DFT results

When SiC (R3m) is measured, the volume is 10.33 Å³/atom (diffraction). Within WC, SiC in P3m1 is found to have a volume of 10.5 Å³ per atom.
Within GGA-PBEsol, MgHgS2 in P-4m2 (-3% uniaxial strain along [100], other dimensions held) is found to have a calculated smallest direct gap of 1.027 eV.
Within rVV10, NbMo3Se8 in P-6m2, No. 187 is found to have a formation energy of -0.64 eV per atom.
Within GGA-PBEsol, LaIr in C2/m, No. 12 is found to have a density of states within about 0.4 eV of the Fermi level of 0.980 states/eV per atom.
Within HSE, IrAsTe in P2_13, No. 198 is found to have a calculated band gap of 1.54 eV.
L12 TiPd3 in Pm-3m was studied in SCAN, where its density of states within about 0.2 eV of the Fermi level equals 0.433 states/eV per atom and its mean Fermi velocity equals 2.402 10⁵ m/s.
AlGaPN in I-4m2, No. 119 was studied in LDA (VWN), where its density of states within about 0.4 eV of the Fermi level equals 0.322 states/eV per atom.
TaMoN in P4/nmm, No. 129 was studied in vdW-DF2, where its density of states within about 0.2 eV of the Fermi level equals 0.298 states/eV per atom.
Within r²SCAN, Mg2TeSe in P4/nmm, No. 129 (4 + 4 superlattice) is found to have a volume of 23.5 Å³ per atom.
MgHg3SeTe3 in R3m, No. 160 was studied in PET-OMat-S (machine-learned potential), where its shear modulus (Hill average) equals 13.13 GPa, its Young's modulus (Hill average) equals 34.98 GPa, its elastic constant C11 equals 57.27 GPa, its elastic constant C12 equals 26.38 GPa, its elastic constant C13 equals 21.66 GPa and its elastic constant C33 equals 58.58 GPa.
Within GGA-PBEsol, K2PtS2 in Immm, No. 71 is found to have a mean electronic relative permittivity of 5.562 and a long-wavelength refractive index (mean over directions) of 2.358.
Within PET-MAD-S 1.6+D3(BJ) (machine-learned potential), MgAl2Te4 in R-3m, No. 166 is found to have a shear modulus (Hill average) of 15.65 GPa, a Young's modulus (Hill average) of 39.99 GPa, an elastic constant C11 of 67.67 GPa, an elastic constant C12 of 28.17 GPa, an elastic constant C13 of 12.57 GPa and an elastic constant C33 of 41.53 GPa.
KRhSe2 in P-3m1, No. 164 was studied in MACE-MPA-0 (machine-learned potential), where its elastic constant C44 equals 15.71 GPa, its Poisson's ratio (Hill average) equals 0.299, its longitudinal speed of sound in a polycrystal equals 3.850 km/s, its transverse speed of sound in a polycrystal equals 2.060 km/s and its elastic Debye temperature equals 236.7 K.
Cd2HgSTe2 in Cm, No. 8 was studied in TASK, where its calculated band gap equals 1.15 eV.
Z-phase TaCrN (-0.5% biaxial strain in the (100) plane) was studied in GGA-PBEsol, where its volume equals 10.8 Å³ per atom.
Within HSE, Pb5Ge3Si2 in R3m, No. 160 is found to have a volume of 28.5 Å³ per atom.
Within r2SCAN+SOC, rock salt hafnium nitride in Fm-3m, No. 225 (+1.6% uniaxial strain along [111]) is found to have a resistivity times mean free path, ρλ (in the basal plane) of 6.843 10⁻¹⁶ Ω m², a resistivity times mean free path, ρλ (along c) of 6.796 10⁻¹⁶ Ω m², an energy relative to the unstrained cell of 2.778 meV/atom and a uniaxial stress, positive in tension of 4.923 GPa.
Within GGA-PBEsol, Cd4SSeTe2 in P3m1, No. 156 (remark: doubtful: the gap is so narrow that the bands may be crossed or inverted) is found to have a calculated band gap of 0.09 eV.
Within PBEsol+DMFT, Co3Ag2Ni3 in P3m1, No. 156 is found to have a largest lasting moment of a d shell in the paramagnet of 1.097 μB, a largest instantaneous moment of a d shell of 1.703 μB and a mass enhancement of the quasiparticles of 2.573.
Within GGA-PBEsol, K3Mg2F7 in I4/mmm, No. 139 is found to have a bulk modulus of 57 GPa.
Within TPSS, Cd2HgIn3Sb3S3 in Cm, No. 8 (remark: doubtful: it includes the strain energy of another functional's geometry) is found to have a formation energy of -0.22 eV per atom.
Within r2SCAN+D3(BJ), Al3As3Si3Se2S in P31m, No. 157 is found to have a hole mass (harmonic mean over directions) of 0.412 m_e, a highest zone-centre vibration of the computed cell of 506.3 cm⁻¹ and an energy of mixing from AlAsSiS and AlAsSiSe in the P3m1 structure of -1.816 meV/atom.
MgLa2YN in P4/mmm, No. 123 was studied in GGA-PBEsol, where its elastic constant C33 equals 54.05 GPa, its elastic constant C44 equals 39.86 GPa, its Poisson's ratio (Hill average) equals 0.265, its longitudinal speed of sound in a polycrystal equals 4.081 km/s, its transverse speed of sound in a polycrystal equals 2.307 km/s and its elastic Debye temperature equals 264.4 K.
Within PET-MAD-S 1.6 (machine-learned potential), AgAu5Ga2 in I4/mmm, No. 139 (remark: doubtful: it relaxed to a cell whose proportions differ from the given one's by over 8%; without LO-TO splitting) is found to have a highest zone-center phonon frequency of 169 cm⁻¹.
CaLaIn4 in Imm2, No. 44 (-2% uniaxial strain along [100]) was studied in PET-MAD-S 1.6 (machine-learned potential) (remark: without LO-TO splitting), where its highest zone-center phonon frequency equals 167 cm⁻¹.
Within DFT-LDA, SiSn in P63mc (-0.5% biaxial strain in the (0001) plane) is found to have an energy relative to the unstrained cell of 0.668 meV/atom and a mean in-plane stress, positive in tension of -0.824 GPa.
Within GGA-PBEsol, RbCeS2 in R-3m, No. 166 (+2.4% uniaxial strain along [1-100], other dimensions held) (remark: without LO-TO splitting) is found to have a highest zone-center phonon frequency of 236 cm⁻¹.
GeSi5 in I-4m2 was studied in GGA-PBEsol, where its calculated band gap equals 0.43 eV.
Hf3Fe2Ni in P4/mmm was studied in HSE (remark: without LO-TO splitting), where its highest zone-center phonon frequency equals 250 cm⁻¹.
In experiments on unstrained GeO2 (rutile, P42/mnm), the band gap is 4.68 eV. tetragonal germania (+4.5% shear strain between [001] and [110]) was studied in HSE, where its calculated smallest direct gap equals 3.803 eV, its energy relative to the unstrained cell equals 9.282 meV/atom and its shear stress equals 7.130 GPa.
As measured, Ga0.6In0.4Sb (alloy, F-43m) has a band gap of 0.4 eV (polycrystal, 300 K, electrical and optical). Within r2SCANh, In2Ga3Sb5 in I-4m2 is found to have a calculated smallest direct gap of 0.586 eV.
Measurements on CrB2 (P6/mmm) find a volume of 7.82 Å³/atom (diffraction). AlB2-type chromium diboride was studied in HSE, where its volume equals 7.9 Å³ per atom.